compound	space group	system	measured	functional	remark	result
Nb2Mo3Se10	-	Fe substituting for Nb (site 2 of 2) in a sheet, 1 in 4	-	r²SCAN	-	density of states N(E) averaged over approximately E_F ± 0.4 eV 0.141 states/eV per atom; spin polarization near the Fermi level -7.21 %; net spin magnetic moment per cell 1 Bohr magnetons; max. atomic spin moment m_s 0.732 Bohr magnetons
NiPd3Co2	Cm, monoclinic	Zn incorporated on the Ni sublattice, 1 in 6	-	HSE	doubtful: the cells may be in different spin or electronic states, so their differences needn't come from the stated change	energy of substitution -0.41 eV
VFeSb	P63/mmc	(10-10) surface, 11.3 Å film	-	r²SCAN+rVV10	doubtful: it includes the strain energy of another functional's geometry	surface formation energy 1.10 J/m^2
CaCu2Si	P63/mmc	Zn substituting for Cu, 1 in 16	-	GGA-PBEsol	doubtful	density of states N(E) averaged over approximately E_F ± 0.4 eV 0.340 states/eV per atom
CuRh6Mg5	Immm, orthorhombic	(001) surface, 19.4 Å film	-	PET-MAD-S 1.6 (machine-learned potential)	-	surface formation energy 1.80 J/m^2
HgZn5S6	P1, triclinic	-	-	PET-MAD-S 1.6+D3(BJ) (machine-learned potential)	-	arithmetic mean of the Voigt and Reuss shear moduli 37.45 GPa; VRH-averaged elastic modulus E 97.44 GPa; highest Γ-point phonon frequency of the simulation cell 368.5 cm⁻¹; Poisson's ratio (Voigt–Reuss–Hill average) 0.301; isotropic aggregate V_P 4.914 km/s; shear sound speed (polycrystalline) 2.623 km/s
Cs2SnCl6 (cesium hexachlorostannate)	P-3m1, trigonal	(10-10) surface, 6.2 Å film	bulk Cs2SnCl6 (Fm-3m): optical gap 4.89 eV (powder, diffuse reflectance)	HSE	-	computed E_g^dir 4.367 eV
KMnF3	P21/m	-	-	HSEsol	not the ground state	magnetic moment 1.00 Bohr magnetons per atom